DFT results

- Ni5Fe in #164: WC magnetic moment 1.0 μB per atom
- silicon dioxide (SiO2) in #70, +1% (001) biaxial strain: BKS (force field) cell volume per atom 14 Å³/atom; vs expt.: unstrained SiO2 (P3221): volume 13.03 Å³/atom (diffraction)